{"formula": "ordered ZnTe0.2Se0.8", "sg": "#71", "xc": "optB86b-vdW", "DOS within ~0.2 eV of E_F [states/eV per atom]": 0.264}
{"formula": "gamma′-Ni3Al", "sg": "Pm-3m", "case": "+1.6% biaxial strain in the (001) plane, other dimensions held", "xc": "WC", "DOS within ~0.2 eV of E_F [states/eV per atom]": 1.073, "average electron speed at the Fermi level [10⁵ m/s]": 2.159, "DOS spin polarization near E_F [%]": -22.69, "maximum local spin moment [μB]": 0.174, "experiment": "unstrained Ni3Al (cubic Cu3Au type (L1_2), Pm-3m): ordered moment = 0.075 μB (for Ni, magnetisation)"}
{"formula": "Si2CGe", "sg": "#156", "case": "under biaxial strain of +2.4% in the (0001) plane, other dimensions fixed", "xc": "HSEsol+SOC", "DOS within ~0.2 eV of E_F [states/eV per atom]": 0.113}
{"formula": "Cd2NF", "sg": "#141", "xc": "PBEsol+U", "DOS within ~0.2 eV of E_F [states/eV per atom]": 0.105}
{"formula": "L10 CoPt", "xc": "r2SCAN+SOC", "DOS within ~0.2 eV of E_F [states/eV per atom]": 0.794, "maximum local spin moment [μB]": 2.156, "largest orbital moment magnitude on any atom [μB]": 0.100, "experiment": "ordered moment = 1.7 μB (for Co, on a powder)"}
{"formula": "tungsten diphosphide (WP2)", "sg": "#36", "case": "under biaxial strain of +2% in the (100) plane, other dimensions fixed", "xc": "WC", "DOS within ~0.2 eV of E_F [states/eV per atom]": 0.181}
{"formula": "Co4PtAl5", "sg": "#123", "case": "[110], [001] shear strain component = +3.38%", "xc": "HSE06", "DOS within ~0.2 eV of E_F [states/eV per atom]": 0.129, "E(ε) − E(0) [meV/atom]": 5.169, "shearing stress [GPa]": 4.224}
{"formula": "ordered Be2Zr0.5Ti0.5", "sg": "#71", "case": "ε_biax = +0.5% in the (001) plane", "xc": "r2SCAN", "DOS within ~0.2 eV of E_F [states/eV per atom]": 0.513, "E(ε) − E(0) [meV/atom]": 0.547, "average of the two in-plane principal stresses (tension taken as positive) [GPa]": 1.341}
{"formula": "Y3LuB4", "sg": "#8", "case": "under biaxial strain of +1.6% in the (001) plane, other dimensions fixed", "xc": "PBEsol", "DOS within ~0.2 eV of E_F [states/eV per atom]": 0.645, "E(ε) − E(0) [meV/atom]": 6.305, "average of the two in-plane principal stresses (tension taken as positive) [GPa]": 3.470}
{"formula": "Zr4AgGa", "sg": "I422", "case": "-2.4% uniaxial strain along [100], other dimensions held", "xc": "LDA", "DOS within ~0.2 eV of E_F [states/eV per atom]": 1.129}
{"formula": "Hf2ZrVN4", "sg": "#156", "xc": "mBEEF", "DOS within ~0.2 eV of E_F [states/eV per atom]": 0.468}
{"formula": "VWCN", "sg": "P3m1", "case": "+1.6% uniaxial strain along [11-20], other dimensions held", "xc": "PBEsol", "DOS within ~0.2 eV of E_F [states/eV per atom]": 0.231, "average electron speed at the Fermi level [10⁵ m/s]": 2.694, "E(ε) − E(0) [meV/atom]": 4.935, "uniaxial stress (tension positive) [GPa]": 10.36}
{"formula": "CaAgGa2Si", "sg": "Imm2", "case": "on the lattice of CaCuGa2Si", "xc": "LDA", "DOS within ~0.2 eV of E_F [states/eV per atom]": 0.194}
{"formula": "Ga2AlN2P", "sg": "#156", "case": "ε_biax = +1% in the (11-20) plane", "xc": "r2SCAN", "DOS within ~0.2 eV of E_F [states/eV per atom]": 0.060, "direction-averaged Drude plasma frequency [eV]": 1.724, "ρ_0λ averaged over transport directions [10⁻¹⁶ Ω m²]": 87.71, "E(ε) − E(0) [meV/atom]": 2.496, "average of the two in-plane principal stresses (tension taken as positive) [GPa]": 2.932}
{"formula": "HfAu5Al", "sg": "#123", "case": "fixed HfPt5Al cell", "xc": "M11-L", "DOS within ~0.2 eV of E_F [states/eV per atom]": 0.685}
{"formula": "MoPt2Zn", "sg": "#123", "xc": "AM05", "DOS within ~0.2 eV of E_F [states/eV per atom]": 0.545, "average electron speed at the Fermi level [10⁵ m/s]": 4.773}